At the LDA level, a sheet of Al2SeS shows a theoretical band-gap energy of 2.0 eV. At the GGA-PBEsol level, PtNi3Ge4 (Cmmm) (at 2 GPa) shows a DOS within ~0.2 eV of EF of 0.482 states/eV per atom. According to GGA-PBE, rhombohedral CuScO2 has a V/N of 13 Å³ per atom. When it is measured, the volume is 12.75 Å³/atom (diffraction). At the GGA-PBEsol level, MgHg2Te3 (I-4m2, No. 119) (-2.4% [110] uniaxial strain, lateral dimensions fixed) shows an energy difference ΔE with respect to the unstrained lattice of 3.226 meV per atom and a σ (uniaxial, tension positive) of -1.262 GPa. According to r²SCAN, a two-dimensional crystal of SnCdO2 (remark: doubtful) has a CBM depth below vacuum of 1.7 eV. According to PET-MAD-S 1.6 (machine-learned potential), SrCuSb (P63/mmc, No. 194) (under biaxial strain of +3% in the (0001) plane) has an energy difference ΔE with respect to the unstrained lattice of 17.38 meV per atom and a mean in-plane stress (negative in compression) of 3.428 GPa. At the GGA-PBE level, LaPd3Se4 (Pm-3n, No. 223) ((110)-plane biaxial strain: +1.5%, cell clamped out of plane) shows an energy difference ΔE with respect to the unstrained lattice of 5.538 meV per atom and a mean in-plane stress (negative in compression) of 2.588 GPa. At the LDA level, Ge2SnZrO6 (Fm-3m, No. 225) (remark: doubtful: it includes the strain energy of another functional's geometry) shows an E_form of -1.9 eV atom⁻¹.